First-principles data

| Formula | Space group | Functional | Remark | Result | lab value |
|---|---|---|---|---|---|
| Hg3As2O6 | P-31m | DFT-HSE06 | - | calculated smallest direct gap 2.49 eV | - |
| Cs2LiGaF6 | P-3m1 | PBE0 | - | calculated smallest direct gap 9.40 eV; ρ 4.31 g/cm3; decomposition energy ΔEd (compound minus competing phases) -1 meV atom⁻¹ | - |
| RbTbCdTe3 | Cmcm | DFT-HSE06 | 4f levels left out | calculated smallest direct gap 2.25 eV | - |
| 12R-Cs2NaFeF6 | - | r²SCAN+U | - | calculated smallest direct gap 3.87 eV | - |
| AlAsO3 | Pnma | DFT-HSE06 | - | calculated smallest direct gap 4.94 eV | - |
| La2BrCl2 | C2/m | HSEsol | - | calculated smallest direct gap 0.84 eV; ρ 4.52 g/cm3; decomposition energy ΔEd (compound minus competing phases) 15 meV atom⁻¹ | - |
| Mg2VNi3Sb3 | Imm2 | DFT-HSE06 | - | calculated smallest direct gap 0.95 eV | - |
| ilmenite CdTiO3 | R-3 | DFT-PBE | - | calculated smallest direct gap 3.02 eV | CdTiO3 (R-3): band gap = 3.98 eV (film, 125.07 nm, UV-Vis transmission) |
| BeClF | Pna21 | r²SCANh | - | calculated smallest direct gap 7.66 eV; ρ 1.93 g/cm3 | - |
| TaOF3 | Cmcm | DFT-HSE06 | - | calculated smallest direct gap 4.85 eV | - |
| Cs2LiVS4 | Fddd | DFT-HSE06 | - | calculated smallest direct gap 2.62 eV | - |
| CoAsS | Pmn2_1 | DFT-HSE06 | - | calculated smallest direct gap 1.77 eV | - |